compound	space group	case	theory	result	experiment
Ba3MgNb2O9	P-3m1	-	MPB, on r²SCAN with the gap of HSE06	minimum center-to-center spacing of two waveguides at a wavelength of 450 nm 689 nm	-
CaMgGeO4	Pnma	-	DFT-r2SCAN	max. principal κL (300 K, BTE, r2SCAN) 7.96 W/(m·K)	-
InGeSe3	P-31m	temperature: 600, bands: hse06, doping: 19	Boltzmann transport at a constant relaxation time (r²SCAN's bands fitted to HSE06's, with spin-orbit coupling)	thermopower at n = 10¹⁹ cm⁻³ and T = 600 K within the constant scattering time approximation -156 μV K⁻¹; electron conductivity effective mass at 600 K and a carrier concentration of 10¹⁹ cm⁻³ 0.16 m_0; Fermi surface complexity factor at an electron concentration of 10¹⁹ cm⁻³ and 600 K 0.9; maximum n-type power factor at 600 K (τ = 10 fs) 4.3 μW/(cm K²); doping-optimised n-type power factor along the most favourable axis at 600 K for a 10 fs scattering time 4.9 μW/(cm K²); ratio of the maximum n-type power factor along the best axis to the worst-axis power factor at the same carrier concentration and 600 K 1.6	-
DyPt2Si2 (2 0 1) surface	P4/nmm	-	DFT-r2SCAN	γ_surf 1.46 J m-2	-
CsErZnTe3	Cmcm	-	DFT-r2SCAN	V/N 36.4 Å^3/atom	volume = 35.01 Å³/atom (153 K, diffraction)
TbFeGe	P4/nmm	-	DFT-r2SCAN	formation energy from the elements -0.56 eV atom⁻¹	-
Sb2TeS5	Cmcm	-	HSE06+D3	computed band-gap energy 0.54 eV	-
Zr6Co16Zn7 (1 0 0) surface	Fm-3m	-	DFT-r2SCAN	γ_surf 1.86 J m-2	-